Simulation summary

DFT-PBEsol gives monoclinic ordered Sr0.5Ca0.5Mg (C2/m) a calculated band gap of 0.00 eV.

hybrid DFT (HSE06) predicts that monoclinic GaCuO2 (C2/m) has a calculated band gap of 2.42 eV. When GaCuO2 (delafossite) is measured, the optical gap is 3.6 eV (direct absorption edge).

PET-OMat-S (machine-learned potential) gives Mg5PdSn (P4/mmm) a volume of 21.6 Å³ per atom.

DFT (LDA) gives trigonal HfTi2Se6 (P-31m) a calculated band gap of 0.00 eV.

DFT (LDA) predicts that W2RuPt (I4/mmm) has a volume of 14.5 Å³ per atom.

PET-OMAD-S (machine-learned potential) predicts that AlBP2 (P3m1) (at 3 GPa) has a volume of 15.3 Å³ per atom.

mBEEF gives tetragonal Sc2RuIn (P4/mmm) (remark: doubtful) a mean Fermi velocity of 5.665 10⁵ m/s.

hybrid DFT (HSE06) predicts that PbRuTeO6 (P312) (-1% biaxial strain in the (0001) plane) has a lattice constant a of 5.182 Å, a lattice constant c of 5.475 Å, a density of 6.938 g/cm³, a mean distance to the nearest neighbour of 2.004 Å, a shortest distance from Te to its first shell of neighbours of 1.927 Å and a longest distance from Te to its first shell of neighbours of 1.927 Å.

PET-OMAD-S (machine-learned potential) predicts that monoclinic ordered Ga0.2Sc0.4In0.4N (C2/m) has a formation energy of -0.76 eV per atom.

PET-OMat-S (machine-learned potential) predicts that tetragonal MnPtCu2 (I4/mmm) (uniaxial strain ε = +4.5% along [110]) has a lowest optical phonon at the zone centre (negative if imaginary) of 137.2 cm⁻¹.

PET-MAD-S 1.6 (machine-learned potential) predicts that TlScF6 (R-3) (+1.2% uniaxial strain along [0001]) has a volume of 15.2 Å³ per atom.

DFT (r2SCAN) gives half-Heusler MgPtSb (F-43m) ((110) plane strained biaxially by +1%) a density of 9.006 g/cm³, a mean distance to the nearest neighbour of 2.726 Å, a shortest distance from Sb to its first shell of neighbours of 2.727 Å, a longest distance from Sb to its first shell of neighbours of 2.741 Å and a strain normal to the (110) plane of -1.036 %.

DFT-PBEsol gives rhombohedral InAl6N7 (R3m) a transverse speed of sound in a polycrystal of 5.044 km/s and an elastic Debye temperature of 748.2 K.

DFT-PBEsol gives half-Heusler TiPtGe a bulk modulus of 168 GPa.

DFT (r2SCAN) predicts that orthorhombic LaVO4 (lanthanum vanadate) (Pban) has a shear modulus (Hill average) of 54.27 GPa, a Young's modulus (Hill average) of 143.1 GPa, a Poisson's ratio (Hill average) of 0.318, a longitudinal speed of sound in a polycrystal of 6.223 km/s and a transverse speed of sound in a polycrystal of 3.213 km/s.

PET-OMat-S (machine-learned potential) gives orthorhombic Ni2AuCu (Cmmm) a shear modulus (Hill average) of 53.94 GPa, a Young's modulus (Hill average) of 146.3 GPa, a Poisson's ratio (Hill average) of 0.356, a longitudinal speed of sound in a polycrystal of 4.455 km/s, a transverse speed of sound in a polycrystal of 2.104 km/s and an elastic Debye temperature of 300.8 K.

DFT (r2SCAN) gives Sc2O2Se (P-3m1) a mean electron effective mass of 0.77 electron masses.

DFT-PBEsol predicts that monoclinic Sr3Ca3GeO8 (C2/m) (+3% biaxial (001) strain at constant perpendicular cell length) has an energy relative to the unstrained cell of 19.89 meV/atom and a mean in-plane stress, positive in tension of 6.452 GPa.

r²SCAN+rVV10 predicts that tetragonal ScMnAsO (P4/nmm) has a volume of 14.9 Å³ per atom.

DFT-PBEsol gives orthorhombic Rb2NaAgTiTe4 (C222) (remark: without LO-TO splitting) a highest zone-center phonon frequency of 280 cm⁻¹.

hybrid DFT (HSE06) predicts that trigonal Pt2LiB (P-3m1) has a calculated band gap of 0.00 eV.

rMS-RPBEl gives cubic TiNiCuAl (F-43m) (under an applied pressure of 4 GPa) a volume of 12.8 Å³ per atom.

hybrid DFT (HSE06) predicts that HgCdC4N4S4 (I-4) (-1.5% uniaxial strain along [100]) has a calculated smallest direct gap of 3.737 eV. In the lab, unstrained HgCdC4N4S4 (I-4) shows a band gap of 3.27 eV.

DFT-PBEsol gives hexagonal Cs3AuO (cesium auride oxide) (P6_3/mmc) a calculated band gap of 1.50 eV.

PBEsol+SOC predicts that osbornite (titanium mononitride) has a density of states within about 0.4 eV of the Fermi level of 0.405 states/eV per atom.

mBEEF predicts that trigonal Cs2RbI3 (P-3m1) has a mean electron effective mass of 0.39 electron masses.

PET-OMat-S (machine-learned potential) predicts that rhombohedral YSbO3 (R3m) (remark: without LO-TO splitting) has a highest zone-center phonon frequency of 643 cm⁻¹.

PBEsol+U gives orthorhombic LiY2O3H (Immm) a hole mass (harmonic mean over directions) of 0.756 m_e.

HSE03 predicts that monoclinic ordered Ga0.4Al0.6As (Cm) (uniaxial strain ε = -2.4% along [100]) has a calculated band gap of 1.71 eV.

DFT-PBEsol gives Ge4S2SeTe (Cm) a shear modulus (Hill average) of 32.49 GPa, a Young's modulus (Hill average) of 79.19 GPa, a Poisson's ratio (Hill average) of 0.219, a longitudinal speed of sound in a polycrystal of 4.106 km/s and a transverse speed of sound in a polycrystal of 2.464 km/s.

DFT-PBEsol gives monoclinic Ru3Cu2Al5 (P2/m) a shear modulus (Hill average) of 104.2 GPa, a Young's modulus (Hill average) of 262.4 GPa, a Poisson's ratio (Hill average) of 0.259, a longitudinal speed of sound in a polycrystal of 6.675 km/s, a transverse speed of sound in a polycrystal of 3.808 km/s and an elastic Debye temperature of 535.1 K.

r²SCAN+D3(BJ) gives ScCuTe2 (P-421m) a hole mass (harmonic mean over directions) of 0.263 m_e.